compound	space group	system	functional	result	experiment
Y2CoGa8	P4/mmm, tetragonal	uniaxial strain ε = +2% along [001]	GGA-PBE	lattice parameter along the a axis 4.226 Å; c-axis lattice parameter 11.37 Å; ρ 6.496 g/cm3; average nearest-neighbor distance 2.759 Å; shortest Ga–X distance (X in the first shell) 2.484 Å; longest Ga bond length in the first coordination shell 3.067 Å	unstrained Y2CoGa8 (Ho2CoGa8 type, P4/mmm): a = 4.226, c = 11.04 Å
GaBNP	P-6m2, hexagonal	uniaxial strain ε = +1.6% along [11-20]	PBE+D3(BJ)	lattice parameter along the a axis 3.198 Å; c-axis lattice parameter 6.713 Å; ρ 3.468 g/cm3; average nearest-neighbor distance 1.850 Å; shortest P–X distance (X in the first shell) 1.846 Å; longest P bond length in the first coordination shell 1.862 Å	-
CuNi	P4/mmm, tetragonal	-	GGA-PBEsol	lattice parameter along the a axis 2.485 Å; c-axis lattice parameter 10.53 Å; ρ 9.369 g/cm3; average nearest-neighbor distance 2.457 Å	-
LiScS2	R-3m, rhombohedral	(0001) in-plane biaxial strain of -3%	GGA-PBEsol	lattice parameter along the a axis 3.537 Å; c-axis lattice parameter 18.30 Å; ρ 2.916 g/cm3; average nearest-neighbor distance 2.539 Å; shortest Li–X distance (X in the first shell) 2.568 Å; longest Li bond length in the first coordination shell 2.568 Å	unstrained LiScS2 (α-NaFeO2 type, R-3m): a = 3.687, c = 18.318 Å
AgGaSiO4	I2_12_12_1, orthorhombic	at 3 GPa	r2SCAN meta-GGA	lattice parameter along the a axis 6.273 Å; b-axis length 7.189 Å; c-axis lattice parameter 7.397 Å; ρ 5.369 g/cm3; average nearest-neighbor distance 1.759 Å; mean distance d_avg of the 4 nearest atoms from the Ag site 2.289 Å	-
GdNiGeSi2	P2/m	-	PBE+U	lattice parameter along the a axis 4.054 Å; b-axis length 4.001 Å; c-axis lattice parameter 10.83 Å; β angle of the conventional unit cell 100.8 deg	-
Sm6Co6As17	I-43m, cubic	-	GGA-PBE	lattice parameter along the a axis 10.50 Å	-
La2TiCoS6	Fm-3m, cubic	-	GGA-PBEsol	lattice parameter along the a axis 9.103 Å; ρ 5.080 g/cm3; average nearest-neighbor distance 2.426 Å	-
Mg4Zn3O7	R-3m, rhombohedral	(0001) in-plane biaxial strain of +1.2%	r2SCAN meta-GGA	lattice parameter along the a axis 3.029 Å; c-axis lattice parameter 51.00 Å; ρ 4.984 g/cm3; average nearest-neighbor distance 2.124 Å; shortest Mg–X distance (X in the first shell) 2.109 Å; longest Mg bond length in the first coordination shell 2.125 Å	-
HfZrTi2O8	Imm2, orthorhombic	-	GGA-PBE	lattice parameter along the a axis 6.744 Å; b-axis length 6.754 Å; c-axis lattice parameter 6.222 Å; ρ 5.782 g/cm3; average nearest-neighbor distance 1.984 Å	-
R-phase BiFeO3	-	at 5 GPa	GGA-PBEsol	lattice parameter along the a axis 5.498 Å; c-axis lattice parameter 13.31 Å; ρ 8.941 g/cm3; average nearest-neighbor distance 2.000 Å; shortest Fe–X distance (X in the first shell) 1.920 Å; longest Fe bond length in the first coordination shell 2.070 Å	BiFeO3 (rhombohedral R3c) at ambient pressure: density = 8.33 g/cm³ (powder, X-ray density, XRD Rietveld); BiFeO3 (rhombohedral, R3c) at ambient pressure: a = 5.579, c = 13.872 Å (ceramic, traces of Bi2Fe4O9, XRD Rietveld refinement)
RuO4	P-43n	+1.2% biaxial strain in the (111) plane	r2SCAN+D3(BJ)	lattice parameter along the a axis 8.389 Å; ρ 3.715 g/cm3; average nearest-neighbor distance 1.689 Å; shortest Ru–X distance (X in the first shell) 1.688 Å; longest Ru bond length in the first coordination shell 1.689 Å; strain component in the direction normal to (111) -0.674 %	unstrained RuO4 (brown): density = 3.29 g/cm³
Ag3Cu3Sn2	Pm, monoclinic	uniaxial strain ε = -1% along [001]	r2SCAN meta-GGA	lattice parameter along the a axis 4.889 Å; b-axis length 4.553 Å; c-axis lattice parameter 5.927 Å; ρ 9.460 g/cm3; average nearest-neighbor distance 2.740 Å; shortest Sn–X distance (X in the first shell) 2.706 Å	-
Hg2AuBi	F-43m, cubic	at 3 GPa	r2SCAN meta-GGA	lattice parameter along the a axis 7.176 Å; ρ 14.51 g/cm3; average nearest-neighbor distance 3.107 Å; shortest Au–X distance (X in the first shell) 3.107 Å; longest Au bond length in the first coordination shell 3.107 Å; dilatation ΔV/V -4.233 %	-
W2Mn3As4	P6_3/mmc, hexagonal	-	GGA-PBE	lattice parameter along the a axis 8.146 Å; c-axis lattice parameter 5.333 Å	-
Ni3Bi4	C2/m, monoclinic	-	GGA-PBE	lattice parameter along the a axis 13.02 Å; b-axis length 4.185 Å; c-axis lattice parameter 5.795 Å; ρ 11.16 g/cm3; average nearest-neighbor distance 2.737 Å; β angle of the conventional unit cell 107.4 deg	-
HfTi6C7	R-3m	-4.5% biaxial strain in the (0001) plane	GGA-PBE	lattice parameter along the a axis 2.964 Å; c-axis lattice parameter 54.44 Å; ρ 6.615 g/cm3; average nearest-neighbor distance 2.139 Å; shortest Ti–X distance (X in the first shell) 2.129 Å; longest Ti bond length in the first coordination shell 2.135 Å	-
Mo3ReS4Te4	Pm, monoclinic	(001) in-plane biaxial strain of +2.4%	r2SCAN+D3(BJ)	lattice parameter along the a axis 6.092 Å; b-axis length 3.365 Å; c-axis lattice parameter 12.81 Å; ρ 7.046 g/cm3; average nearest-neighbor distance 2.530 Å; shortest Re–X distance (X in the first shell) 2.443 Å	-
Ni3CuAl4	P4/mmm, tetragonal	uniaxial strain ε = +3% along [001]	GGA-PBEsol	lattice parameter along the a axis 4.018 Å; c-axis lattice parameter 5.987 Å; ρ 5.970 g/cm3; average nearest-neighbor distance 2.495 Å; shortest Cu–X distance (X in the first shell) 2.527 Å; longest Cu bond length in the first coordination shell 2.527 Å	-
Sn4S5Se3	R3m, rhombohedral	(0001) in-plane biaxial strain of +1.6%	DFT-LDA	lattice parameter along the a axis 7.475 Å; c-axis lattice parameter 18.06 Å; ρ 4.971 g/cm3; average nearest-neighbor distance 2.601 Å; shortest S–X distance (X in the first shell) 2.559 Å; longest S bond length in the first coordination shell 2.599 Å	-
EuPt2B	P6_222, hexagonal	-	PBE+U	lattice parameter along the a axis 5.628 Å; c-axis lattice parameter 7.637 Å	-
Gd2Pt3Ge2	Pbam, orthorhombic	-	PBE+U	lattice parameter along the a axis 6.846 Å; b-axis length 9.170 Å; c-axis lattice parameter 4.270 Å	-
AlCu	P4/mmm, tetragonal	uniaxial strain ε = -2.25% along [110]	GGA-PBEsol	lattice parameter along the a axis 2.749 Å; c-axis lattice parameter 3.439 Å; ρ 5.786 g/cm3; average nearest-neighbor distance 2.585 Å; shortest Al–X distance (X in the first shell) 2.585 Å; longest Al bond length in the first coordination shell 2.749 Å	unstrained AlCu (body-centered orthorhombic): density = 5.13 g/cm³
Mg2PbSbBr3	P4/mmm, tetragonal	-	DFT-LDA	lattice parameter along the a axis 5.762 Å; c-axis lattice parameter 5.968 Å; ρ 5.173 g/cm3; average nearest-neighbor distance 2.881 Å; shortest Mg–X distance (X in the first shell) 2.881 Å; longest Mg bond length in the first coordination shell 2.984 Å	-
Mn5FeSn2	Amm2, orthorhombic	uniaxial strain ε = -1% along [010]	GGA-PBEsol	lattice parameter along the a axis 4.228 Å; b-axis length 5.315 Å; c-axis lattice parameter 9.325 Å; ρ 9.002 g/cm3; average nearest-neighbor distance 2.474 Å; shortest Sn–X distance (X in the first shell) 2.662 Å	-
Al3PAs2	Imm2, orthorhombic	uniaxial strain ε = -1% along [100]	GGA-PBE	lattice parameter along the a axis 3.961 Å; b-axis length 12.00 Å; c-axis lattice parameter 5.677 Å; ρ 3.222 g/cm3; average nearest-neighbor distance 2.415 Å; shortest As–X distance (X in the first shell) 2.463 Å	-
Ag4Cu3Al3	Amm2	at 10 GPa	GGA-PBEsol	lattice parameter along the a axis 4.375 Å; b-axis length 2.721 Å; c-axis lattice parameter 22.92 Å; ρ 8.559 g/cm3; average nearest-neighbor distance 2.565 Å; mean distance d_avg of the 12 nearest atoms from the Al site 2.639 Å	-
AgCuMn2O4	P6_3/mmc, hexagonal	-	PBE+U	lattice parameter along the a axis 3.139 Å; c-axis lattice parameter 23.78 Å	-
HfTi2Ni2Si3	Pm, monoclinic	-	GGA-PBEsol	lattice parameter along the a axis 4.610 Å; b-axis length 3.676 Å; c-axis lattice parameter 6.710 Å; ρ 6.984 g/cm3; average nearest-neighbor distance 2.371 Å; β angle of the conventional unit cell 95.75 deg	-
BaSrHfNbO6	F-43m, cubic	-	r2SCAN meta-GGA	lattice parameter along the a axis 8.204 Å; ρ 7.124 g/cm3; average nearest-neighbor distance 2.208 Å	-
FeB-type MnB	-	(001) in-plane biaxial strain of +4.5%	GGA-PBEsol	lattice parameter along the a axis 5.602 Å; b-axis length 3.096 Å; c-axis lattice parameter 3.972 Å; ρ 6.339 g/cm3; average nearest-neighbor distance 1.990 Å; shortest Mn–X distance (X in the first shell) 2.135 Å	MnB (Pnma): a = 5.539, b = 2.962, c = 4.127 Å (single crystal, 295 K, single-crystal X-ray diffraction, on the paper's own axes); unstrained MnB (Pnma): density = 6.2 g/cm³ (288 K)
TaPtS4	P2/m	-	r2SCAN+D3(BJ)	lattice parameter along the a axis 5.663 Å; b-axis length 3.508 Å; c-axis lattice parameter 5.999 Å; ρ 7.025 g/cm3; average nearest-neighbor distance 2.422 Å; β angle of the conventional unit cell 90.29 deg	-